First-principles data

With Boltzmann equation in r²SCAN, we obtain for GaO₆Rh₃ (space group R3, rhombohedral) (temperature: 300) a r²SCAN-calculated mean κ_ph at room temperature of 31.0 W m-1 K-1, a worst-direction phonon thermal conductivity k_ph at room temperature (Boltzmann transport, r2SCAN) of 28.50 W m-1 K-1, a ratio of maximum to minimum directional lattice thermal conductivity at room temperature from the Boltzmann transport equation with the r2SCAN functional of 1.13, a mean relative phonon linewidth at room temperature (BTE, r2SCAN) of 0.7 % and an off-diagonal share of the lattice thermal conductivity at room temperature from r2SCAN Boltzmann transport of 1 %. With Boltzmann equation in r²SCAN, we obtain for AcAlO₃ (space group Pm-3m, cubic) (temperature: 300) a r²SCAN-calculated mean κ_ph at room temperature of 15.78 W m-1 K-1. With Boltzmann equation in r²SCAN, we obtain for Pb2Nd2O7 (space group Fd-3m) (temperature: 300) a r²SCAN-calculated mean κ_ph at room temperature of 6.36 W m-1 K-1, a worst-direction phonon thermal conductivity k_ph at room temperature (Boltzmann transport, r2SCAN) of 6.36 W m-1 K-1, a ratio of maximum to minimum directional lattice thermal conductivity at room temperature from the Boltzmann transport equation with the r2SCAN functional of 1.00, an average frequency-normalised phonon broadening at room temperature at the r2SCAN level of 3.5 % and an off-diagonal share of the lattice thermal conductivity at room temperature from r2SCAN Boltzmann transport of 8 %. With Boltzmann equation in r²SCAN, we obtain for ZnPt3O6 (space group Cmmm) a r²SCAN-calculated mean κ_ph at room temperature of 22.1 W m-1 K-1. Calculations on Li2BaSnSe4 (space group I-42m) (temperature: 300) with Boltzmann equation in r²SCAN yield a r²SCAN-calculated mean κ_ph at room temperature of 1.94 W m-1 K-1, a worst-direction phonon thermal conductivity k_ph at room temperature (Boltzmann transport, r2SCAN) of 1.61 W m-1 K-1, a ratio of maximum to minimum directional lattice thermal conductivity at room temperature from the Boltzmann transport equation with the r2SCAN functional of 1.31, a mean relative phonon linewidth at room temperature (BTE, r2SCAN) of 2.8 % and an off-diagonal share of the lattice thermal conductivity at room temperature from r2SCAN Boltzmann transport of 5 %. With Boltzmann equation in r²SCAN, we obtain for NdO₄Ta (space group P2₁/c, monoclinic) (temperature: 300) a r²SCAN-calculated mean κ_ph at room temperature of 3.05 W m-1 K-1, a worst-direction phonon thermal conductivity k_ph at room temperature (Boltzmann transport, r2SCAN) of 2.04 W m-1 K-1, a ratio of maximum to minimum directional lattice thermal conductivity at room temperature from the Boltzmann transport equation with the r2SCAN functional of 1.94, an average frequency-normalised phonon broadening at room temperature at the r2SCAN level of 2.7 % and an off-diagonal share of the lattice thermal conductivity at room temperature from r2SCAN Boltzmann transport of 17 %. Calculations on Li₃PS₄ (space group Pna2₁, orthorhombic) (temperature: 300) with Boltzmann equation in r²SCAN yield a r²SCAN-calculated mean κ_ph at room temperature of 1.31 W m-1 K-1, a worst-direction phonon thermal conductivity k_ph at room temperature (Boltzmann transport, r2SCAN) of 1.23 W m-1 K-1, a ratio of maximum to minimum directional lattice thermal conductivity at room temperature from the Boltzmann transport equation with the r2SCAN functional of 1.16, a mean relative phonon linewidth at room temperature (BTE, r2SCAN) of 5.4 % and an off-diagonal share of the lattice thermal conductivity at room temperature from r2SCAN Boltzmann transport of 20 %. Calculations on half-Heusler BiLiMg (space group F-43m, cubic) (temperature: 300) with Boltzmann equation in r²SCAN yield a r²SCAN-calculated mean κ_ph at room temperature of 7.4 W m-1 K-1. In experiments on it, the thermal conductivity is 5.2 W/(m K) (single crystal, 300 K, thermal transport on a homemade instrument). Calculations on GaIn₃N₄ (space group I-42m, tetragonal) (temperature: 300) with Boltzmann equation in r²SCAN yield a r²SCAN-calculated mean κ_ph at room temperature of 61.6 W m-1 K-1, a worst-direction phonon thermal conductivity k_ph at room temperature (Boltzmann transport, r2SCAN) of 58.54 W m-1 K-1, a ratio of maximum to minimum directional lattice thermal conductivity at room temperature from the Boltzmann transport equation with the r2SCAN functional of 1.08, a mean relative phonon linewidth at room temperature (BTE, r2SCAN) of 0.3 % and an off-diagonal share of the lattice thermal conductivity at room temperature from r2SCAN Boltzmann transport of 0.0 %. Calculations on SmTaO4 (space group P2/c) (temperature: 300) with Boltzmann equation in r²SCAN yield a r²SCAN-calculated mean κ_ph at room temperature of 7.5 W m-1 K-1, a worst-direction phonon thermal conductivity k_ph at room temperature (Boltzmann transport, r2SCAN) of 5.70 W m-1 K-1, a ratio of maximum to minimum directional lattice thermal conductivity at room temperature from the Boltzmann transport equation with the r2SCAN functional of 1.56, a mean relative phonon linewidth at room temperature (BTE, r2SCAN) of 1.8 % and an off-diagonal share of the lattice thermal conductivity at room temperature from r2SCAN Boltzmann transport of 4 %. With Boltzmann equation in r²SCAN, we obtain for Bi₂Ca₃Ge₃O₁₂ (space group Ia-3d, cubic) (temperature: 300) a r²SCAN-calculated mean κ_ph at room temperature of 1.61 W m-1 K-1, a worst-direction phonon thermal conductivity k_ph at room temperature (Boltzmann transport, r2SCAN) of 1.61 W m-1 K-1, a ratio of maximum to minimum directional lattice thermal conductivity at room temperature from the Boltzmann transport equation with the r2SCAN functional of 1.00, a mean relative phonon linewidth at room temperature (BTE, r2SCAN) of 4.6 % and an off-diagonal share of the lattice thermal conductivity at room temperature from r2SCAN Boltzmann transport of 52 %. Calculations on FMg₂N (space group I4₁/amd, tetragonal) with Boltzmann equation in r²SCAN yield a r²SCAN-calculated mean κ_ph at room temperature of 14.51 W m-1 K-1. Calculations on O₃Rh₂(II) (temperature: 300) with Boltzmann equation in r²SCAN yield a r²SCAN-calculated mean κ_ph at room temperature of 48.0 W m-1 K-1, a worst-direction phonon thermal conductivity k_ph at room temperature (Boltzmann transport, r2SCAN) of 43.44 W m-1 K-1, a ratio of maximum to minimum directional lattice thermal conductivity at room temperature from the Boltzmann transport equation with the r2SCAN functional of 1.18, a mean relative phonon linewidth at room temperature (BTE, r2SCAN) of 0.4 % and an off-diagonal share of the lattice thermal conductivity at room temperature from r2SCAN Boltzmann transport of 1 %. Calculations on hexagonal Li₂O₂ (temperature: 300) with Boltzmann equation in r²SCAN yield a r²SCAN-calculated mean κ_ph at room temperature of 6.74 W m-1 K-1, a worst-direction phonon thermal conductivity k_ph at room temperature (Boltzmann transport, r2SCAN) of 5.65 W m-1 K-1, a ratio of maximum to minimum directional lattice thermal conductivity at room temperature from the Boltzmann transport equation with the r2SCAN functional of 1.29, an average frequency-normalised phonon broadening at room temperature at the r2SCAN level of 4.0 % and an off-diagonal share of the lattice thermal conductivity at room temperature from r2SCAN Boltzmann transport of 8 %. With Boltzmann equation in r²SCAN, we obtain for hollandite O₂Ti (temperature: 300) a r²SCAN-calculated mean κ_ph at room temperature of 5.6 W m-1 K-1, a worst-direction phonon thermal conductivity k_ph at room temperature (Boltzmann transport, r2SCAN) of 4.00 W m-1 K-1, a ratio of maximum to minimum directional lattice thermal conductivity at room temperature from the Boltzmann transport equation with the r2SCAN functional of 2.20, a mean relative phonon linewidth at room temperature (BTE, r2SCAN) of 4.6 % and an off-diagonal share of the lattice thermal conductivity at room temperature from r2SCAN Boltzmann transport of 11 %. Measurements on O2Ti (phase not stated) find a thermal conductivity of 6.7 W/(m K) (300 K). With Boltzmann equation in r²SCAN, we obtain for LuCuO2 (space group R-3m) (temperature: 300) a r²SCAN-calculated mean κ_ph at room temperature of 20.7 W m-1 K-1.